| Crystal | Space group | Case | Theory | Calculated bandgap energy [eV] | observed |
|---|---|---|---|---|---|
| powellite (CaMoO4) | - | - | evGW@r2SCAN | 6.4 | band gap 3.87 eV (powder, optical band gap) |
| Cs2Li3AgCl4I2 | P1 | - | HSE06 hybrid DFT | 4.9 | - |
| Hg6SeS5 | P1 | - | DFT-LDA | 0.7 | - |
| In3Ga2AsSb4 | R3m | -0.75% uniaxial strain along [0001] | HSE06 hybrid DFT | 0.2 | - |
| lithium niobium oxide (LiNb3O8) | Cm | at a pressure of 8 GPa | HSE06 hybrid DFT | 3.9 | LiNb3O8 (P21/c) at ambient pressure: band gap 3.71 eV (powder, diffuse reflectance) |
| strontium zinc indium silicide (SrZnInSi2) | Imm2 | - | HISS | 0.0 | - |
| zinc molybdenum oxide (ZnMoO4) | C2/c | - | r2SCAN meta-GGA | 2.9 | ZnMoO4 (wolframite, P2/c): band gap 3.22 eV |
| ZrS2 | P63mc | - | HSE06+D3 | 1.9 | ZrS2 (P-3m1): band gap 1.82 eV |
| V-Ag-Au compound V2Ag3Au5 | Amm2 | - | PBEsol+SOC | 0.0 | - |
| copper molybdenum arsenide (Cu3MoAs2) | P-4m2 | - | HSE06 hybrid DFT | 0.0 | - |
| Zr-Rh-Li compound ZrRh2Li | P4/mmm | sheared by +2.4% between the [110] and [001] axes | DFT-LDA | 0.0 | - |
| L12 TaCo3 | Pm-3m | - | HSE12 | 0.0 | - |